Simulation summary

MgNi$_{2}$Sb in Fm$\bar{3}$m, no. 225
functional: r2SCAN
average volume per atom: 14 Å^3/atom
experiment: volume 13.84 Å³/atom (diffraction)

HfIrPdIn in F$\bar{4}$3m, no. 216
functional: r2SCAN
average volume per atom: 17 Å^3/atom

YScBiSe in R3m
functional: r2SCAN+rVV10
average volume per atom: 25 Å^3/atom

Ba$_{8}$MgAu$_{2}$ in C2/m, no. 12
functional: r2SCAN
average volume per atom: 47 Å^3/atom

C9H19NO7 in P1
functional: r2SCAN+rVV10
average volume per atom: 8 Å^3/atom

TaNb$_{14}$W in Cmmm, no. 65
functional: r2SCAN
average volume per atom: 18 Å^3/atom

La$_{3}$GeN in Pm$\bar{3}$m, no. 221
functional: r2SCAN+rVV10
average volume per atom: 25 Å^3/atom

Rh$_{2}$MoAl in P4/mmm, no. 123
functional: r2SCAN
average volume per atom: 14 Å^3/atom